Simulation summary

## AgBi11Ta4O28 (P1)
DFT (r2SCAN) results
ρ: 9.09 g/cm^3
energy relative to competing phases: 22 meV/atom
atomization energy per atom: 5.00 eV/atom

## tetragonal Gd2MoO6 (I41/acd, no. 142)
DFT (r2SCAN) results
E_f: -3.14 eV/atom

## AgAlSnSe4 (I-4), Be on Al's site
r2SCAN, against HSE06's band edges results
distance of the deepest charge transition level from the closer band edge: 0.60 eV
EA − EV: 0.60 eV
classical capture barrier: 0.34 eV
acceptor-related emission peak energy: 0.90 eV

## triclinic Na2Y14RhO14I14Br5 (P-1, no. 2)
DFT (r2SCAN) results
bulk modulus: 31 GPa

## orthorhombic Sc3RuC4 (Immm, no. 71), (101) facet
DFT (r2SCAN) results
vacuum work function: 2.82 eV

## tetragonal Li7CuGa8Te16 (P-4, no. 81), (110) facet
DFT (r2SCAN) results
surface energy γ: 0.51 J/m2

## monoclinic CuIr8O18 (P2/m, no. 10)
DFT (r2SCAN) results
ρ: 10.09 g/cm^3
energy relative to competing phases: 43 meV/atom
atomization energy per atom: 5.02 eV/atom
density of states at the Fermi energy: 0.43 per eV per atom

## monoclinic NiPd3Sb4 (P2/m, no. 10), (110) facet, sites: 2
the study of adsorption in the RPA (on RPBE's orbitals and structures) results
E(top) − E(best other site) for H in the RPA: 0.06 eV

## NbTc2Si (P42/n)
DFT (PBEsol) results
E_f: -0.36 eV/atom

## monoclinic Cs18Br19 (P2/m, no. 10)
DFT (r2SCAN) results
volume per atom: 43.5 Å³/atom

## hexagonal Sr2CuGa2As3 (P-6m2, no. 187)
r2SCAN+rVV10 results
volume per atom: 23.5 Å³/atom

## orthorhombic Na2Ba9Sn3O4 (Cmmm, no. 65)
r2SCAN+rVV10 results
G: 24 GPa
modulus of elasticity in tension: 60 GPa

## monoclinic InSiO3 (C2/c, no. 15)
r2SCANh results
theoretical minimum direct band gap: 3.71 eV
theoretical energy gap including spin-orbit interaction: 3.62 eV
ρ: 5.01 g/cm^3
energy relative to competing phases: 138 meV/atom

## orthorhombic HfNi (Pnma, no. 62)
DFT (r2SCAN) results
transport spin polarization (negative if minority spins dominate): 0.00 %
minimum plasma frequency over all directions: 3.11 eV
max. eigenvalue of the ωp tensor: 3.59 eV
ρλ product: 16.3 10⁻¹⁶ Ω m²
ρλ along the best axis: 13.9 10⁻¹⁶ Ω m²
highest ρλ among the transport axes: 19.4 10⁻¹⁶ Ω m²

## Au2Zr5N4 (P63/mmc)
DFT (r2SCAN) results
E_f: -1.49 eV/atom

## Cu3Be2B3Te8 (Pc)
hybrid DFT (HSE06) results
theoretical minimum direct band gap: 1.75 eV

## tetragonal Y2NiAl8 (P4/mmm, no. 123)
DFT (r2SCAN) results
volume per atom: 17.9 Å³/atom

## Li2CdGeO4 (Pmn21)
HSEsol results
volume per atom: 11.4 Å³/atom
experimental value: volume = 11.65 Å³/atom (diffraction)

## perovskite SrBiO3
DFT (PBEsol) results
volume per atom: 15.3 Å³/atom
experimental value: volume = 15.38 Å³/atom (diffraction)

## triclinic Ba7Sr16Fe16SnN32 (P1, no. 1)
DFT (r2SCAN) results
maximum local magnetic moment: 1.79 μ_B
saturation magnetization: 0.00 T

## tetragonal NaLiZn2As2 (I-42d, no. 122)
DFT (r2SCAN) results
net magnetization: 0.00 Bohr magnetons per atom

## orthorhombic AgAuInGaO4 (Pmma, no. 51)
hybrid DFT (HSE06) results
theoretical band gap: 1.38 eV

## rhombohedral potassium thorium phosphate (R-3c, no. 167)
hybrid DFT (HSE06) results
theoretical minimum direct band gap: 6.73 eV
theoretical energy gap including spin-orbit interaction: 6.73 eV

## orthorhombic CsFeTi2O6 (Immm, no. 71)
r2SCAN+U results
ρ: 4.27 g/cm^3
energy relative to competing phases: 2 meV/atom

## W3Al (P4/nmm)
DFT (r2SCAN) results
ρ: 15.43 g/cm^3
energy relative to competing phases: 39 meV/atom
atomization energy per atom: 6.92 eV/atom
density of states at the Fermi energy: 0.52 per eV per atom

## orthorhombic gallium vanadate (Cmcm, no. 63)
hybrid DFT (HSE06) results
theoretical minimum direct band gap: 4.84 eV

## orthorhombic ScHf3N4 (Cmmm, no. 65)
DFT (r2SCAN) results
bulk modulus: 264 GPa

## orthorhombic scandium vanadate (Cmcm, no. 63)
hybrid DFT (HSE06) results
theoretical band gap: 4.71 eV
experimental value: ScVO4 (I41/amd): optical gap = 3.49 eV (77 K, lowest band of the luminescence excitation spectrum)

## cubic Y4AgHg3 (Im-3m, no. 229), neutral Hg vacancy (VHg), Hg-rich
DFT (r2SCAN) results
E_form: 1.86 eV

## triclinic Ni15MnO16 (P-1, no. 2)
r2SCAN+U results
G: 105 GPa
modulus of elasticity in tension: 269 GPa

## TmAl2Ge2 (P63/mmc), (0001) surface
DFT (r2SCAN) results
vacuum work function: 4.40 eV

## CsCl-type RuSi (Pm-3m), (210) surface
DFT (PBEsol) results
surface energy γ: 2.28 J/m2